DFT results

V2Ru4ZnSi in P4/nmm / SG4 / calculated energy gap 0.0 eV
PbBaNCl in Pmm2, 3 GPa / r²SCAN / calculated energy gap 0.0 eV
Ir2Bi2O7 pyrochlore, +1.5% equibiaxial strain in (111), other strain components zero / GGA-PBEsol / calculated energy gap 0.0 eV; vs expt.: unstrained Ir2Bi2O7 (Fd-3m): band gap 0 eV (a metal, no gap)
ordered BiAsSe2Te0.25S0.75 in Pm / HSE06+D3(BJ) / calculated energy gap 0.6 eV